Calculated properties

trigonal Hf2CP (P-3m1, trigonal) by r²SCAN (remark: without LO-TO splitting) → highest optical phonon frequency at Γ 533 cm⁻¹
Mg2Si (Fm-3m), -1.5% biaxial strain in the (001) plane by PBEsol (remark: without LO-TO splitting) → highest optical phonon frequency at Γ 293 cm⁻¹ [observed: unstrained Mg2Si (Fm-3m): highest zone-centre phonon = 266.9 cm⁻¹ (300 K, infrared-active TO mode)]
rhombohedral CdCN2 (R-3m, rhombohedral) by LDA (remark: without LO-TO splitting) → highest optical phonon frequency at Γ 2082 cm⁻¹
Al2Sn (Fm-3m) by PBE (remark: without LO-TO splitting) → highest optical phonon frequency at Γ 176 cm⁻¹
rutile OsO2 by PBEsol (remark: without LO-TO splitting) → highest optical phonon frequency at Γ 731 cm⁻¹ [observed: highest zone-centre phonon = 726 cm⁻¹ (single crystal, polarized Raman)]
cubic Cs2TeI6 (Fm-3m, cubic), 2 GPa by r²SCAN (remark: without LO-TO splitting) → highest optical phonon frequency at Γ 169 cm⁻¹
HfZrC (R3m) by PET-OMAD-S (machine-learned potential) (remark: without LO-TO splitting) → highest optical phonon frequency at Γ 601 cm⁻¹
tetragonal AlCuCoNb (P4mm, tetragonal) by PBEsol (remark: without LO-TO splitting) → highest optical phonon frequency at Γ 330 cm⁻¹
hexagonal TiB2 by PBEsol (remark: without LO-TO splitting) → highest optical phonon frequency at Γ 901 cm⁻¹
tetragonal AgZr2 (I4/mmm, tetragonal) by PBEsol (remark: without LO-TO splitting) → highest optical phonon frequency at Γ 202 cm⁻¹
InAlN2 (R3m) by PET-OMAD-S (machine-learned potential) (remark: without LO-TO splitting) → highest optical phonon frequency at Γ 712 cm⁻¹
cubic Rb2Te (Fm-3m, cubic), constrained to the K2Te lattice by PBEsol (remark: without LO-TO splitting) → highest optical phonon frequency at Γ 106 cm⁻¹
cubic Ca3PCl3 (Pm-3m, cubic), biaxially strained by +3% in the (001) plane by PBEsol (remark: without LO-TO splitting) → highest optical phonon frequency at Γ 294 cm⁻¹
c-BN, 10 GPa by PBEsol (remark: without LO-TO splitting) → highest optical phonon frequency at Γ 1079 cm⁻¹ [observed: BN (zinc blende (cubic), F-43m) at ambient pressure: highest zone-centre phonon = 1056 cm⁻¹ (Raman scattering)]
alpha-Sn (Fd-3m, cubic), biaxially strained by +3% in the (001) plane by PBE (remark: without LO-TO splitting) → highest optical phonon frequency at Γ 167 cm⁻¹ [observed: Sn (diamond cubic (alpha-Sn), Fd-3m): highest zone-centre phonon = 198 cm⁻¹ (film, 300 K, Raman spectroscopy)]
hexagonal MoTaN2 (P-6m2, hexagonal) by PBEsol (remark: without LO-TO splitting) → highest optical phonon frequency at Γ 587 cm⁻¹